Lattice constant c, by material and method

Ti4NiBi2 (I4/mcm): calculated: DFT-PBE 4.801 Å; DFT (r2SCAN) 4.778 Å | expt.: 4.814 Å (X-ray diffraction)
KNO3-III: calculated: DFT (r2SCAN) 8.692 Å; DFT-PBEsol 9.01 Å; DFT-PBE 9.427 Å | expt.: 8.992 Å (298 K, diffraction)
RhPb (P6/mmm): calculated: hybrid DFT (HSE06) 4.436 Å; DFT (r2SCAN) 4.468 Å; DFT-PBEsol 4.44 Å | expt.: 4.428 Å (diffraction)
ScAgGe (P-62m): calculated: DFT (r2SCAN) 4.033 Å; DFT-PBEsol 3.997 Å; DFT (LDA) 3.958 Å | expt.: 4.029 Å (Guinier powder X-ray diffraction)